{"compound": "Cu6Ge", "space_group": "R-3m", "system": "at 4 GPa", "method": "r2SCAN", "theoretical bandgap [eV]": 0.0}
{"compound": "Zr4Mo4SiGe3", "space_group": "Pm, monoclinic", "method": "HISS", "theoretical bandgap [eV]": 0.0}
{"compound": "C17H22B10", "space_group": "P-1, triclinic", "system": "under 0.5 GPa", "method": "rVV10", "volume [Å³/atom]": 9, "expt.": "C17H22B10 (P-1) at ambient pressure: volume 9.63 Å³/atom (293 K, diffraction)"}
{"compound": "Pt2PdFe9", "space_group": "P4/mmm, tetragonal", "system": "-1.5% uniaxial deformation along [001]", "method": "PBEsol+SOC", "net magnetic moment μ [μB/atom]": 2.1}
{"compound": "FeSeO4", "space_group": "Cmcm", "method": "r2SCAN", "remark": "not the ground state", "net magnetic moment μ [μB/atom]": 0.7}
{"compound": "RbGaBiH", "space_group": "P3m1", "method": "PBEsol", "volume [Å³/atom]": 27}
{"compound": "Sr2HfPtO6", "space_group": "Fm-3m, cubic", "method": "r2SCAN", "remark": "doubtful", "direction-averaged hole mass m_h (harmonic mean) [mₑ]": 1.661}
{"compound": "Ga2TeSe", "system": "sheet", "method": "HSEsol", "remark": "doubtful", "ionization potential [eV]": 5.9}
{"compound": "Ag6Ge2O7", "space_group": "P21, monoclinic", "system": "-1% uniaxial deformation along [001]", "method": "HISS", "theoretical bandgap [eV]": 2.0}
{"compound": "KTi2NbO6", "space_group": "C2/m, monoclinic", "method": "r2SCAN", "theoretical bandgap [eV]": 0.6}
{"compound": "TaRuNiSi3", "space_group": "R3m", "method": "PBEsol+DMFT", "maximum long-time d-shell magnetic moment in the paramagnetic phase [μB]": 0.049, "maximum short-time (τ = 0) d-shell moment [μB]": 1.396, "quasiparticle mass enhancement": 1.052}
{"compound": "TaHg3", "space_group": "P-6m2, hexagonal", "method": "HSE06", "θ_D from elastic constants [K]": 189.2}
{"compound": "Mn4CuAl5", "space_group": "P4/mmm", "method": "r2SCAN", "volume [Å³/atom]": 13}
{"compound": "Hf2InN", "space_group": "R-3m, rhombohedral", "system": "+2% uniaxial deformation along [11-20]", "method": "WC", "electronic density of states near the Fermi level (within about 0.2 eV) [states/eV per atom]": 0.417, "average v_F [10⁵ m/s]": 4.291}
{"compound": "W2Au10Zn3Pd", "space_group": "Amm2, orthorhombic", "system": "under biaxial strain of -1.5% in the (001) plane, other dimensions fixed", "method": "BEEF-vdW", "electronic density of states near the Fermi level (within about 0.4 eV) [states/eV per atom]": 0.485}
{"compound": "Cu4Zr2Te5S", "space_group": "Cm, monoclinic", "system": "under biaxial strain of +4.5% in the (001) plane, other dimensions fixed", "method": "HSE06", "theoretical E_g^dir [eV]": 1.098, "strain energy per atom [meV per atom]": 29.80, "half-trace of the in-plane stress tensor (compression negative) [GPa]": 3.451}